Computed values

formula, space group, system, theory, remark, result, measured
monoclinic W2MoSi6, C2/m, "+1% biaxial strain in the (010) plane, other dimensions held", PBEsol, -, lowest optical phonon frequency at Γ (imaginary shown as negative) 125.1 cm⁻¹, -
Ti4Cr2CN, P-3m1, -, PBE, -, cell parameter a 2.960 Å; unit cell dimension c 13.56 Å; theoretical density 5.188 g/cm^3; nearest-neighbor distance averaged over all atoms 2.259 Å, -
Cr3Si, Fm-3m, -, SevenNet-l3i5 (machine-learned potential), -, longitudinal sound velocity vl (polycrystalline) 6.686 km s⁻¹; transverse wave speed cT in a polycrystalline solid 2.897 km s⁻¹; ΘD (elastic) 430.0 K, "Cr3Si (Pm-3n): Debye temperature 439 K (film, Bloch-Grüneisen fit with parallel resistor, resistivity fit)"
cubic Li2TlPb, Fm-3m, on the lattice of Li2CdPb, PBEsol, -, bulk modulus K 55 GPa, -
Ta2O5, Pmmn, -1% uniaxial strain along [001], PBE, -, atomic volume 14.1 Å^3/atom, unstrained Ta2O5 (Pmmm): volume 12.73 Å³/atom (diffraction)
ZrW3Si8, Cm, -, PBE, doubtful: it includes the strain energy of another functional's geometry, formation energy per atom -0.10 eV/atom, -
B1 silver chloride, -, +1.5% biaxial strain in the (110) plane, PBEsol, without LO-TO splitting, highest optical phonon frequency at Γ 128 cm⁻¹, "unstrained AgCl (Fm-3m): highest zone-centre phonon 105 cm⁻¹ (290 K, far-infrared reflection)"
hcp rhenium, P6_3/mmc, -, PBE, doubtful, lowest optical phonon frequency at Γ (imaginary shown as negative) 85.80 cm⁻¹, -
trigonal SnSSe, P3m1, -, PBE+D3(BJ), -, stiffness matrix element C33 30.87 GPa; stiffness matrix element C44 9.17 GPa; Poisson's ratio (Voigt–Reuss–Hill average) 0.254, -
cubic scandium aluminate (ScAlO3), Pm-3m, -, LDA, doubtful: it includes the strain energy of another functional's geometry, formation energy per atom -3.30 eV/atom, -
Ge4S3Se5, C2, "+2% biaxial strain in the (001) plane, other dimensions held", PBE, -, nearest-neighbor distance averaged over all atoms 2.325 Å; shortest Ge–X distance (X in the first shell) 2.266 Å; longest center-to-vertex distance in the Ge coordination polyhedron 2.405 Å, -
hexagonal vanadium diphosphide (VP2), P6/mmm, -, PBEsol, -, c-axis resistivity–mean free path product 4.188 10⁻¹⁶ Ω m², -
HfS2, -, sheet, PBE, -, VBM depth below vacuum 6.42 eV, -
orthorhombic Nb3MoO8, Cmmm, -3% biaxial strain in the (100) plane, r2SCAN, -, atomic volume 11.2 Å^3/atom, -
trigonal In2GaAl3P6, P3m1, -, PBE, -, transverse wave speed cT in a polycrystalline solid 3.401 km s⁻¹; ΘD (elastic) 398.2 K, -
Ag, Fm-3m, -, PBE, -, theoretical density 10.05 g/cm^3; nearest-neighbor distance averaged over all atoms 2.932 Å; cell parameter a 4.147 Å; mean bond length between the Ag site and its 12 nearest neighbours 2.932 Å, "density 10.51 g/cm³ (fcc), a = 4.09 Å (fcc)"